Computed values

We ran r²SCAN on In2Sc6O [Fm-3m] and found that its volume is 20.1 Å^3/atom.
We ran GGA-PBEsol on Ga2AgPt2 [P4/mbm] and found that its volume is 15.5 Å^3/atom.
When NbSrB4 [Cmmm] is calculated with GGA-PBEsol, the volume is 10.9 Å^3/atom.
We ran HSE on AlIn4N5 [I-4m2] and found that its volume is 14.3 Å^3/atom.
When Sc2Fe3Cu [P63/mmc] is calculated with MACE-MPA-0 (machine-learned potential), the volume is 14.5 Å^3/atom.
When Ca2SrPSb [P4mm] is calculated with HSE, the volume is 35.0 Å^3/atom.
When VPt3 (Pm-3m) is measured, the volume is 14.59 Å³/atom (diffraction). When VPt3 [Pm-3m] is calculated with GGA-PBEsol, the volume is 14.5 Å^3/atom.
In the lab, SnO2 (P42/mnm) shows a volume of 11.92 Å³/atom (diffraction). We ran GAM on SnO2 [C2/m] and found that its volume is 13.5 Å^3/atom.
We ran GGA-PBEsol on PdZn3Au10W2 [Amm2] and found that its volume is 16.1 Å^3/atom.
We ran PET-MAD-S 1.6 (machine-learned potential) on RbNaO [P4/nmm] and found that its volume is 17.9 Å^3/atom.
We ran rVV10 on Sn2Te [P2_1/m] and found that its volume is 37.9 Å^3/atom.
We ran SevenNet-l3i5 (machine-learned potential) on Al4Ni4CoTi [Cm] and found that its volume is 12.2 Å^3/atom.
When WMoSTeSe2 [Cm] is calculated with rev-vdW-DF2, the volume is 21.4 Å^3/atom.
We ran HSE on Ir4Ta2ScYP4 [Pm] and found that its volume is 17.7 Å^3/atom.
When chalcopyrite ZnSiAs2 [I-42d] is calculated with GGA-PBEsol, the volume is 21.4 Å^3/atom.
When InAl3Ru4La2B2 [I4mm] is calculated with OFR2, the volume is 17.0 Å^3/atom.
When Ba5Se4Te [Immm] is calculated with HSE, the volume is 37.9 Å^3/atom.
When Ni3Si2Ge2 [Cm] is calculated with GGA-PBEsol, the volume is 13.5 Å^3/atom.
In experiments on Rh2CeB2C (I4/mmm), the volume is 12.52 Å³/atom (diffraction). We ran GGA-PBEsol on Rh2CeB2C [I4/mmm] and found that its volume is 12.3 Å^3/atom.
When AuCdZr2 [P2_1/m] is calculated with PET-OMat-S (machine-learned potential), the volume is 21.2 Å^3/atom.
We ran MACE-MPA-0 (machine-learned potential) on FeY2C2 [C2/m] and found that its volume is 15.6 Å^3/atom.
We ran r²SCAN on Cu2MgSiTe2S2 [Pmn2_1] and found that its volume is 22.8 Å^3/atom.
When Zn2Zr4O [P-1] is calculated with SevenNet-0 (machine-learned potential), the volume is 17.4 Å^3/atom.
We ran r2SCAN+D3(BJ) on Hf3ZrS8 [Cm] and found that its volume is 22.6 Å^3/atom.
When CrYLaN4 [P2_1/m] is calculated with r²SCAN, the volume is 14.5 Å^3/atom.
We ran PET-OMAD-S (machine-learned potential) on HgCd4S2TeSe2 [Cm] and found that its volume is 27.9 Å^3/atom.
When Mo2Nb6Hf [C2/m] is calculated with r²SCAN, the volume is 17.8 Å^3/atom.
We ran DFT-LDA on Al3InP2As2 [Cm] and found that its volume is 22.3 Å^3/atom.
When BaSrLa2Ni2O8 [Amm2] is calculated with r²SCAN, the volume is 13.3 Å^3/atom.
We ran PET-OMat-S (machine-learned potential) on AlZn2BaGe [C2] and found that its volume is 22.4 Å^3/atom.
When ZnHgBe2SeTe3 [Pmm2] is calculated with GGA-PBEsol, the volume is 25.0 Å^3/atom.
When GaPt2Zr2Sb [I-42d] is calculated with r²SCAN, the volume is 20.7 Å^3/atom.